Calculated properties

| formula | space group | expt. | theory | remark | V/N [A^3/atom] |
|---|---|---|---|---|---|
| orthorhombic barium mercury selenide BaHgSe₂ | Pmc2₁, orthorhombic | volume = 30.76 Å³/atom (153 K, diffraction) | r2SCAN+D3 | - | 31.1 |
| alpha-Ta2C | P-3m1 | volume = 13.77 Å³/atom (293 K, diffraction) | LAK | - | 14.1 |
| rhombohedral cesium iodate | R3m, rhombohedral | volume = 20.37 Å³/atom (296 K, diffraction) | revTPSS | - | 20.8 |
| orthorhombic cesium thiocyanate | Pnma, orthorhombic | volume = 26.31 Å³/atom (diffraction) | LAK | - | 26.1 |
| Cs2TlAgBr6 | Fm-3m | - | vdW-DF3-opt2 | - | 34.0 |
| half-Heusler NiTiSb | - | volume = 16.87 Å³/atom (diffraction) | PBE0 | - | 17.4 |
| α-strontium metatantalate | - | volume = 13.12 Å³/atom (diffraction) | SCAN | - | 13.0 |
| cubic Ni-Ta-Al compound Ni₂TaAl | Fm3̄m, cubic | - | MACE-MPA-0 (a learned potential that was trained on PBE), at its own relaxed structure and not DFT's | - | 13.3 |
| IrSe2 | Pnma | volume = 19.35 Å³/atom (diffraction) | vdW-DF3-opt2 | - | 19.9 |
| orthorhombic erbium monosilicide | Cmcm, orthorhombic | volume = 20.49 Å³/atom (diffraction) | HSE06+D3 | - | 19.9 |
| L12 Pt₃Sc | - | volume = 15.50 Å³/atom (diffraction) | DFT-PBEsol | - | 15.4 |
| cubic Laves phase Mo₂Hf | - | volume = 17.97 Å³/atom (diffraction) | HSEsol | - | 17.4 |
| spinel CdCr2Se4 | Fd-3m | volume = 22.12 Å³/atom (diffraction) | PBE+D3 | D3 may have made this false | 21.9 |
| Heusler Rh2MnSn | Fm-3m | volume = 15.20 Å³/atom (diffraction) | r2SCAN0 | - | 15.2 |
| tetragonal terbium tetraboride | P4/mbm, tetragonal | volume = 10.25 Å³/atom (diffraction) | DFT-PBEsol | - | 10.0 |
| orthorhombic rhenium phosphide Re₂P | Pnma, orthorhombic | volume = 13.62 Å³/atom (diffraction) | rev-vdW-DF2 | - | 13.8 |